DFT results

We ran r²SCAN+D3(BJ) on tetragonal calcium titanate perovskite (+1.5% uniaxial strain along [110], other dimensions held) and found that its E(ε) − E(0) is 2.597 meV/atom and its longitudinal stress in uniaxial tension (+) or compression (−) is 4.913 GPa.
We ran SG4 on InGa4P2As3 in Imm2, No. 44 and found that its hole effective mass (harmonic mean over directions) is 0.313 m_0.
We ran DFT (PBEsol) on Ti2PdNiSi4 in Pm, No. 6 and found that its atomic volume is 13.4 Å³/atom.
When Si8Ge3C3Sn2 in Pm, No. 6 (at 4.5 GPa) is calculated with DFT (LDA), the calculated E_gap is 0.00 eV.
We ran TASK on lithium aluminum selenide (LiAlSe2) in I-42d, No. 122 (-0.8% uniaxial strain along [100]) and found that its hole effective mass (harmonic mean over directions) is 0.690 m_0.
We ran PET-OMAD-S (machine-learned potential) on SiSb2Te4 in R3m, No. 160 (R3m order with 10% unlike pairs) (remark: doubtful: it includes the strain energy of another functional's geometry) and found that its ΔHf is -0.03 eV atom⁻¹.
We ran DFT (r2SCAN) on MgTaCo2 in Fm-3m (on the lattice of MgTaRu2) and found that its mean density of states in a window of roughly ±0.2 eV centred on EF is 0.496 states/eV per atom, its average electron speed at the Fermi level is 3.580 10⁵ m/s, its spin polarization around the Fermi energy is 36.27 %, its VRH shear modulus G is 73.45 GPa, its modulus of elasticity (Hill average) is 176.2 GPa and its C11 is 187.1 GPa.
When LaCr2Si2 in I4/mmm, No. 139 is calculated with MACE-MPA-0 (machine-learned potential) (remark: not the ground state; doubtful: it relaxed to a cell whose proportions differ from the given one's by over 8%), the atomic volume is 18.0 Å³/atom.
When Pb2ZnGe2O7 in P-421m, No. 113 (at 9 GPa) is calculated with DFT (r2SCAN), the optical transition energy (median) is 8.052 eV.
When EuCuSF in P4/nmm (+2% uniaxial strain along [001]) is calculated with DFT (PBEsol), the atomic volume is 15.7 Å³/atom. As measured, unstrained EuCuSF (P4/nmm) has a volume of 16.85 Å³/atom (diffraction).
We ran LAK on Ba2ZrS2Te2 in I4/mmm (+1.5% uniaxial strain along [001]) and found that its calculated E_gap is 0.46 eV.
We ran DFT (PBEsol) on Al4Nb3C6 in R-3m and found that its ΔHf is -0.29 eV atom⁻¹.
We ran DFT (PBEsol) on MgHg5S2Te4 in P3m1, No. 156 and found that its C44 is 10.89 GPa, its νH is 0.364, its polycrystalline longitudinal sound velocity is 2.943 km s⁻¹, its polycrystalline shear wave velocity is 1.359 km s⁻¹ and its Debye temperature (elastic) is 144.8 K.
We ran PBEsol+SOC on U3O8 in Cmmm (+2.25% biaxial strain in the (010) plane) (remark: doubtful) and found that its mean density of states in a window of roughly ±0.4 eV centred on EF is 0.964 states/eV per atom, its largest on-site spin moment is 0.468 μ_B and its highest atom-resolved orbital moment mL in absolute value is 0.734 μ_B.
When FeTi2Te4 in C2/m, No. 12 is calculated with DFT (PBEsol), the mean density of states in a window of roughly ±0.2 eV centred on EF is 0.706 states/eV per atom.
We ran GAM on SrAg3Ga in I4mm, No. 107 (on the lattice of SrZn3Ga) and found that its calculated E_gap is 0.00 eV.